MACE-MPA-0 (machine-learned potential) predicts that La2Rh3Ni [R-3m, No. 166] (remark: without LO-TO splitting) has a highest zone-center phonon of 216 cm⁻¹. HISS gives Mg4MnSe2Te3 [Imm2, No. 44] (lattice fixed to that of Cd4MnSe2Te3) a calculated band gap of 2.70 eV. DFT (PBEsol) gives Na3Ti2CoO6 [C2/m, No. 12] a magnetic moment of 0.17 μB per atom. r2SCAN meta-GGA predicts that Cs2ZnMgI2Br4 [I4/mmm] has a lowest optical phonon at the zone centre (negative if imaginary) of -62.63 cm⁻¹, a mean electronic relative permittivity of 3.684 and a long-wavelength refractive index (mean over directions) of 1.919. r2SCAN meta-GGA predicts that ordered Mg0.75Zn0.25O [P-43m, No. 215] has a formation energy of -2.59 eV per atom. HSE03 gives SrAg2Te2 [I4/mmm] a calculated smallest direct gap of 1.113 eV. HSE06 hybrid DFT predicts that AgSb3O6 [P2/m, No. 10] (lattice fixed to that of AgBi3O6) (remark: doubtful) has a calculated smallest direct gap of 0.685 eV. PET-OMAD-S (machine-learned potential) gives Mg6Ga2N [Fm-3m, No. 225] a volume of 17.6 Å³ per atom. optB88-vdW predicts that Rb2NaCaF6 [Fm-3m, No. 225] (at 9 GPa) (remark: doubtful: a missing or small moment may come from starting with too little spin, or none) has a calculated band gap of 0.00 eV. r²SCAN+SOC gives Cs4H3F [I4/mmm, No. 139] a formation energy of -0.91 eV per atom. DFT (PBEsol) predicts that Be2CdZn2S5 [R3m, No. 160] (at 8 GPa) has a volume of 16.6 Å³ per atom. HSE06 hybrid DFT predicts that WPO4 [Amm2, No. 38] has a formation energy of -1.73 eV per atom. DFT (PBEsol) predicts that LuSeF [Cmcm, No. 63] has a calculated band gap of 2.39 eV. HSE06 hybrid DFT predicts that TaNiIr2 [I-4m2, No. 119] (remark: without LO-TO splitting) has a highest zone-center phonon of 195 cm⁻¹. HSEsol gives MgZr3Pt2AuAl2 [Amm2, No. 38] a density of states within about 0.2 eV of the Fermi level of 0.221 states/eV per atom. r²SCAN+rVV10 predicts that SiP [R3m, No. 160] (lattice fixed to that of GeP) has a mean distance to the nearest neighbour of 2.301 Å and a mean distance from the Si site to its 4 nearest neighbours of 2.318 Å. SevenNet-0 (machine-learned potential) predicts that HfZr2Rh [P4/mmm] has a shear modulus (Hill average) of 14.59 GPa, a Young's modulus (Hill average) of 42.05 GPa, an elastic constant C11 of 149.0 GPa, an elastic constant C12 of 116.4 GPa, an elastic constant C13 of 107.0 GPa and an elastic constant C33 of 121.8 GPa. HSE06 hybrid DFT gives VHfS3Se [P3m1, No. 156] a largest spin moment on one atom of 1.251 μB. HSE06 hybrid DFT predicts that CrAs2 [Pnnm] (remark: not the ground state; doubtful: the cell isn't fully relaxed) has a largest spin moment on one atom of 3.117 μB. DFT (PBEsol) predicts that Ge2N2O [Imm2] has a volume of 13.8 Å³ per atom. Experiment gives Ge2N2O (Cmc21) a volume of 13.68 Å³/atom (diffraction). DFT (PBEsol) gives IrCuGa4 [I422, No. 97] a volume of 15.2 Å³ per atom. HLE17 predicts that CdSnGeO2Br2 [Cm, No. 8] has an electron effective mass of 0.60 electron masses. r2SCAN meta-GGA gives BaHfV2O8 [P-3m1] (remark: without LO-TO splitting) a highest zone-center phonon of 989 cm⁻¹. PET-OMat-S (machine-learned potential) gives InGa3AsSb3 [R3m] (-1.5% biaxial strain in the (0001) plane) a lowest optical phonon at the zone centre (negative if imaginary) of 27.85 cm⁻¹.